{"formula": "Sc3CuN", "sg": "Pm-3m", "xc": "r²SCAN+rVV10", "formation energy [eV per atom]": -0.94}
{"formula": "LaRh", "sg": "P213", "observed": "LaRh (Cmcm): formation enthalpy = -113 kJ/mol (298 K, high temperature calorimetry)", "xc": "r²SCAN+rVV10", "formation energy [eV per atom]": -0.61}
{"formula": "YBi2O4Br", "sg": "P4/mmm", "xc": "rev-vdW-DF2", "formation energy [eV per atom]": -2.13}
{"formula": "Li2NiP2", "sg": "I-4m2", "xc": "r²SCAN", "formation energy [eV per atom]": -0.58}
{"formula": "ZrCl", "sg": "R-3m", "observed": "formation enthalpy = -63 kcal/mol (single crystal, 298.15 K)", "xc": "vdW-DF3-opt2", "formation energy [eV per atom]": -1.47}
{"formula": "Hf3Ir", "sg": "I-42m", "xc": "GGA-PBEsol", "formation energy [eV per atom]": -0.52}
{"formula": "HfNiP", "sg": "Pnma", "xc": "r²SCAN", "formation energy [eV per atom]": -1.11}
{"formula": "CsCuIn2S4", "sg": "I-4m2", "xc": "r²SCAN+rVV10", "formation energy [eV per atom]": -0.90}
{"formula": "WO2Cl2", "sg": "Pmn21", "observed": "WO2Cl2 (phase not stated): formation enthalpy = -791 kJ/mol (single crystal)", "xc": "r²SCAN", "formation energy [eV per atom]": -1.79}
{"formula": "SrNiCd2", "sg": "Cmcm", "xc": "r²SCAN", "formation energy [eV per atom]": -0.19}
{"formula": "KTaMoO6", "sg": "Pm", "xc": "r²SCAN", "formation energy [eV per atom]": -2.52}
{"formula": "CaFeO2", "sg": "P-421m", "xc": "r²SCAN", "formation energy [eV per atom]": -2.28}
{"formula": "LiCuS", "sg": "Cmcm", "xc": "vdW-DF-cx", "formation energy [eV per atom]": -0.67}
{"formula": "LiNb2O4Br3", "sg": "Cmm2", "xc": "r²SCAN+rVV10", "formation energy [eV per atom]": -2.22}
{"formula": "GeS2", "sg": "P42/nmc", "observed": "GeS2 (phase not stated): formation enthalpy = -0.4332 eV/atom (298 K)", "xc": "r²SCAN+D4", "formation energy [eV per atom]": -0.37}
{"formula": "InAlSe3", "sg": "Cmc21", "xc": "r²SCAN+rVV10", "formation energy [eV per atom]": -0.84}
{"formula": "MgNiGe", "sg": "P4/nmm", "xc": "r²SCAN+rVV10", "formation energy [eV per atom]": -0.34}
{"formula": "BaIn2Br4", "sg": "P21/m", "xc": "r²SCAN+rVV10", "formation energy [eV per atom]": -1.47}
{"formula": "NaGaGeO4", "sg": "I-4", "xc": "r²SCAN", "formation energy [eV per atom]": -1.97}
{"formula": "ScMn2 Laves phase", "case": "without spin polarization", "xc": "r²SCAN", "formation energy [eV per atom]": 0.19}
{"formula": "BeRh2SiO6", "sg": "P-6m2", "xc": "r²SCAN", "formation energy [eV per atom]": -1.57}
{"formula": "Na2BaSnS4", "sg": "I-42m", "xc": "vdW-DF-cx", "formation energy [eV per atom]": -1.24}
{"formula": "CsPO3", "sg": "P21/c", "observed": "formation enthalpy = -1241 kJ/mol (298.15 K, National Bureau of Standards evaluation)", "xc": "r²SCAN+rVV10", "formation energy [eV per atom]": -2.48}
{"formula": "LiWO3(OH)·H2O", "sg": "P21", "xc": "r²SCAN+rVV10", "formation energy [eV per atom]": -1.78}
{"formula": "CsWO3(OH)", "sg": "P21/c", "xc": "r²SCAN", "formation energy [eV per atom]": -2.07}
{"formula": "LuCl3", "sg": "C2/m", "observed": "formation enthalpy = -226 kcal/mol (298 K, critical evaluation of experiments)", "xc": "rev-vdW-DF2", "formation energy [eV per atom]": -2.41}
{"formula": "BaCaAs2O7", "sg": "P-1", "xc": "r²SCAN", "formation energy [eV per atom]": -2.29}
{"formula": "HoCuPF", "sg": "P4/nmm", "xc": "r²SCAN", "formation energy [eV per atom]": -2.16}
{"formula": "Bi2S2IBr", "sg": "P21/m", "xc": "HSE06+D3", "formation energy [eV per atom]": -0.47}
{"formula": "Ca2GaN", "sg": "Cmcm", "xc": "r²SCAN+rVV10", "formation energy [eV per atom]": -0.80}
{"formula": "Na2ZnSnSe4", "sg": "C2", "xc": "r²SCAN+rVV10", "formation energy [eV per atom]": -0.89}
{"formula": "Ta2V3Os", "sg": "R-3m", "xc": "r²SCAN", "formation energy [eV per atom]": -0.37}